DFT results

| Formula | Space group | Case | measured | Method | Remark | Result |
|---|---|---|---|---|---|---|
| LiSrBO₃ | P2₁/c, no. 14 | r2SCAN-optimized structure | LiSrBO3 (P21/c): optical gap 5.81 eV (powder, sol-gel phosphor host, Gd-doped samples studied, diffuse reflectance) | QSGW with the vertex | - | theoretical band-gap energy 8.9 eV |
| Zn₃As₂ (zinc arsenide) | P4₂/nmc, no. 137 | - | Zn3As2 (phase not stated): band gap 0.9 eV | rVV10 | - | theoretical band-gap energy 0.0 eV |
| TmAu₂ | I4/mmm, no. 139 | - | volume 19.69 Å³/atom (diffraction) | r²SCAN+D4 | - | volume 20 Å3/atom |
| NiO | Fm-3m | - | longitudinal speed of sound 6.6 km/s (293 K), transverse speed of sound 3.65 km/s (298 K), Debye temperature 578 K (NaCl structure, from elastic constants, from measured elastic constants) | r²SCAN+U | - | longitudinal sound velocity 7.25 km s⁻¹; transverse elastic wave velocity 3.99 km s⁻¹; Debye characteristic temperature 631 K |
| alpha-molybdenum disilicide | I4/mmm, no. 139 | - | a = 3.19, c = 7.83 Å (C11b) | revPBE | - | length of lattice vector a 3.227 Å; unit cell dimension c 7.896 Å |
| LiMgVO₄ | Cmcm, no. 63 | - | volume 10.80 Å³/atom (293 K, diffraction) | r²SCAN+D3 | - | volume 11 Å3/atom |
| Ta₄AlC₃ MAX phase | - | - | - | DFT (PBEsol) | the same as without the splitting, since it is a metal in PBEsol | highest Γ-point phonon frequency including LO-TO splitting 692 cm⁻¹ |
| A15 Nb₃Pb | - | - | - | r²SCAN+rVV10 | - | crystal cohesive energy 5.85 eV per atom |
| LaRhO₃ (lanthanum rhodate) | Pnma, no. 62 | - | band gap 1.6 eV (perovskite, approximate value) | optB88-vdW | - | theoretical min. direct gap 0.59 eV |
| orthorhombic beryllium silicon nitride | - | - | a = 4.977, b = 5.747, c = 4.674 Å (diffraction, on the paper's own axes) | r²SCAN+D3 | - | length of lattice vector a 4.954 Å; b lattice parameter 5.720 Å; unit cell dimension c 4.656 Å |
| HfAu₂ | I4/mmm, no. 139 | - | a = 3.52 Å (MoSi2 type) | PBE+D3 | - | length of lattice vector a 3.533 Å; unit cell dimension c 8.719 Å |
| GaN (gallium nitride) | - | - | highest zone-centre phonon 692 cm⁻¹ (300 K, inelastic x-ray scattering) | r²SCAN, harmonic | without LO-TO splitting | ω_max(Γ) 696 cm⁻¹ |
| LaSbS₂Br₂ | P2₁/c, no. 14 | - | volume 28.48 Å³/atom (diffraction) | r2SCAN meta-GGA | - | volume 30 Å3/atom |
| vanadium aluminum carbide MAX phase | - | - | - | rev-vdW-DF2 | without LO-TO splitting | ω_max(Γ) 704 cm⁻¹ |
| NaClO3 | P213 | - | a = 6.55 Å (NaClO3 type) | r²SCAN+D3 | - | length of lattice vector a 6.488 Å |
| orthorhombic I | Cmce | on the r2SCAN+rVV10 structure | band gap 1.3 eV | an optimally tuned hybrid with spin-orbit coupling | - | theoretical min. direct gap 2.15 eV |
| UB₄ (uranium tetraboride) | P4/mbm, no. 127 | - | a = 7.07, c = 3.97 Å (tetragonal) | vdW-DF2 | - | length of lattice vector a 7.157 Å; unit cell dimension c 4.062 Å |
| C15 LaRu₂ | Fd3̄m, no. 227 | - | - | rev-vdW-DF2 | - | La spin moment 0.00 μ_B; Ru spin moment 0.00 μ_B |
| CaTi2O4-type magnesium chromite | - | - | - | revPBE+D3 | in its own antiferromagnetic order | magnetization M 0.0 μB/atom |
| olivine-type lithium nickel phosphate | - | - | volume 9.81 Å³/atom (diffraction) | r²SCAN+U | - | volume 10 Å3/atom |
| TmZn | Pm-3m | - | C44 52.2 GPa (300 K) | r²SCAN0 | - | stiffness matrix element C33 111 GPa; stiffness matrix element C44 65.0 GPa; stiffness matrix element C66 65.0 GPa |
| potassium blue bronze (K₃Mo₁₀O₃₀) | - | - | volume 14.08 Å³/atom (diffraction) | optB86b-vdW | - | volume 14 Å3/atom |
| gamma-CuBr | F-43m | - | zone-centre TO phonon 133 cm⁻¹ (zincblende, single crystal, Raman scattering) | rev-vdW-DF2 | - | long-wavelength transverse optical (TO) phonon frequency 130 cm⁻¹ |
| antifluorite lithium selenide | - | - | a = 6.01 Å (cF12) | r²SCAN+D3 | - | length of lattice vector a 5.921 Å |